Calculated properties

* Li₂CoGeO₄ [P2/m]: r²SCAN maximum spin magnetic moment on a single atom 2.633 μ_B
* Pb₃In₂O₆ [I4/mmm]: r²SCAN hole conductivity effective mass (directional harmonic mean) 1.383 m_e
* WTi₃O₈ [Cmmm]: r²SCAN density of electronic states g(E) within roughly 0.4 eV on either side of the Fermi level 0.480 states/eV per atom
* Na₂TaNbO₆ [P4/mmm]: PBEsol incompressibility 201 GPa
* gamma-nickel: RPBE Debye characteristic temperature from elastic data 479.8 K [measured: Debye temperature 472 K (fcc, 0 K, from elastic constants)]
* BaLaFe₂O₆ [R32]: PBEsol V/N 11.5 Å3/atom
* InNbS₄ [I4̄]: PBE+D3(BJ) V/N 25.7 Å3/atom
* wurtzite aluminium arsenide [P6₃mc]: r2SCAN+D4 V/N 22.6 Å3/atom [measured: AlAs (F-43m): volume 22.67 Å³/atom (diffraction)]
* CaHfCu₇Hg₃ [Pm]: PBEsol density of electronic states g(E) within roughly 0.4 eV on either side of the Fermi level 0.475 states/eV per atom
* rock-salt germanium(II) sulfide: PBEsol V/N 18.9 Å3/atom [measured: GeS (Pnma): volume 20.48 Å³/atom (diffraction)]
* TiRuPd₂Si₈ [P2/m], at a pressure of 4 GPa: vdW-DF-cx calculated band gap 0.00 eV
* SnSiO₄ [I4₁md], +0.5% strain applied along the [001] axis: rigid-ion Morse (force field) strain energy per atom 0.342 meV/atom, stress along the uniaxial loading direction (positive for tension) 2.127 GPa